Simulation summary

| Crystal | Space group | System | Method | Computed band-gap energy [eV] | experiment |
|---|---|---|---|---|---|
| ZnAs2O4 | P21/c | start: r²SCAN | GW (G0W0 from r2SCAN) | 5.9 | - |
| AlAs | P63 | - | r2SCAN+rVV10 | 2.1 | AlAs (cubic, F-43m): band gap 2.16 eV (indirect) |
| Co₂₁Cu₆Al₂₅Ge₂ | Cmmm | - | r²SCAN | 0.0 | - |
| Mg₃Mo₂F₁₂ | P4̄2₁m | - | HSE | 3.9 | - |
| Sr5Bi2O2 | Pbam | - | G0W0 with spin-orbit coupling | 1.5 | - |
| β-magnesium molybdate | - | - | HSE | 5.2 | band gap 4.97 eV (single crystal, optical absorption edge) |
| Sn₇Nb₁₂O₄₄ | P1̄ | - | HSE | 4.1 | - |
| K₂MgPd₃S₂ | P3̄m1 | - | HSE | 0.5 | - |
| Ba₁₀(O₂)(PO₄)₆ | P3̄ | - | HSE | 4.1 | - |
| MgZnO₂ | P4/mmm | - | HSE | 3.5 | MgZnO2 (alloy, P63mc): band gap 4.5 eV (film) |
| MgAl₄O₂N₄H₂ | P3̄m1 | - | r2SCAN+rVV10 | 1.8 | - |
| AgMgPS4 | Pna21 | - | r2SCAN+rVV10 | 2.3 | - |